Simulation summary

1. Zr₂HfO₆ (No. 71): PBE0@PBE calculated lowest direct bandgap 6.315 eV
2. SiO2 (Cc), -4.5% uniaxial strain along [100]: DFT-LDA calculated lowest direct bandgap 5.458 eV [lab value: unstrained SiO2 (P42/mnm): optical gap = 8.75 eV (single crystal, 290 K, optical absorption threshold)]
3. 3C-SiC: WC calculated lowest direct bandgap 4.471 eV [lab value: smallest direct gap = 6.0 eV (3C, 298 K)]
4. anatase-type ZrO₂ (No. 141): HSE06 hybrid DFT calculated lowest direct bandgap 5.773 eV [lab value: ZrO2 (monoclinic, P21/c): smallest direct gap = 5.3 eV (electron energy loss spectroscopy)]